With r2SCAN meta-GGA, we obtain for RuRhPt (space group I4mm) a net moment of 0.00 μB/atom.

Calculations on HfI3 (hafnium(III) iodide) (space group P-62m) with HSE06 hybrid DFT yield a calculated least direct gap of 1.07 eV, a density of 5.06 g/cm³ and an energy above competing phases of -47 meV/atom.

Calculations on CuF2 (copper difluoride) (space group Pbca) with r2SCAN meta-GGA yield a density of 5.12 g/cm³, an energy above competing phases of 13 meV/atom and a cohesive energy of 3.70 eV/atom. As measured, CuF2 (P21/c) has a density of 4.85 g/cm³ and a cohesive energy of 3.55 eV per atom (heats of formation).

Calculations on MgN6W3 (space group P63/mmc) with r2SCAN meta-GGA yield a density of 11.44 g/cm³, an energy above competing phases of 63 meV/atom and a cohesive energy of 6.08 eV/atom.

With GGA-PBEsol, we obtain for AgCd2InSe4 (space group I-4) a net moment of 0.00 μB/atom.

With r2SCAN meta-GGA, we obtain for AuBi2Nd3Tm3 (space group P-62m) a density of 9.71 g/cm³, an energy above competing phases of 19 meV/atom and a states at Fermi level of 0.71 per eV per atom.

Calculations on WTe2 (tungsten(IV) telluride) (space group P63mc) with HSE06 hybrid DFT yield a calculated least direct gap of 1.43 eV.

Calculations on CuO (copper monoxide) (space group I4/mmm) with GGA-PBE yield an energy of formation of -0.41 eV/atom. When CuO (tenorite, C2/c) is measured, the formation enthalpy is -157.3 kJ/mol (298 K).

Calculations on Co3MoSb3Sc2 (space group P3m1) with GGA-PBE yield a net moment of 0.00 μB/atom.

With r2SCAN meta-GGA, we obtain for CuO3Ta (space group C2/m) an energy of formation of -2.27 eV/atom.

With r2SCAN meta-GGA, we obtain for Ca(O2)2 (calcium superoxide) (space group P42/mnm) a density of 2.30 g/cm³, an energy above competing phases of 143 meV/atom and a cohesive energy of 3.85 eV/atom.

Calculations on F6HfPb (space group R-3) with r2SCAN meta-GGA yield a density of 7.58 g/cm³, an energy above competing phases of 71 meV/atom and a cohesive energy of 5.28 eV/atom.

With GGA-PBEsol, we obtain for NaO2Sc (space group Fd-3m) a mean linear thermal expansion at 300 K in the full quasi-harmonic approximation by PBEsol of 14.4 10⁻⁶/K and a share of the other modes' expansion at 300 K that stiffening modes cancel, by PBEsol of 0.0 %.

Calculations on FeMnTe2 (space group P-4m2) with r2SCAN meta-GGA yield a volume of 28.4 Å³/atom.

Calculations on TiVO4 (space group Cmc21) with r2SCAN+rVV10 yield a volume of 11.6 Å³/atom.

Calculations on Eu2NiRh (space group Amm2) with r2SCAN meta-GGA yield a volume of 23.5 Å³/atom.

With the Hubbard-I limit (on PBEsol, with multiplets scaled to measurement), we obtain for orthorhombic EuHfO3 a f ion's valence in the Hubbard-I limit of 2.

Calculations on K2NiP2 (space group Cmcm) with r2SCAN meta-GGA yield a density of 2.71 g/cm³ and a cohesive energy of 3.21 eV/atom.

Calculations on Cs2Te (dicesium telluride) (space group Pnma) with r2SCAN+rVV10 yield a volume of 48.5 Å³/atom.

Calculations on NbMo2Al (space group P42/mmc) with r2SCAN meta-GGA yield a net moment of 0.00 μB/atom.

Calculations on CsSe6Th2 (space group Immm) with r2SCAN+rVV10 yield an energy of formation of -1.71 eV/atom.

Calculations on GaNaO6Si2 (space group C2/c) with r2SCAN meta-GGA yield a density of 3.89 g/cm³, an energy above competing phases of -20 meV/atom and a cohesive energy of 5.72 eV/atom.

Calculations on layered LiCrO2 (space group R-3m) with r2SCAN linear response yield a Curie-Weiss temperature by linear response of -393 K. As measured, it has a Curie-Weiss temperature of -600 K (ordered NaCl type).

With r2SCAN meta-GGA, we obtain for Li2PbO3 (lithium metaplumbate) (space group C2/c) a volume of 10.7 Å³/atom.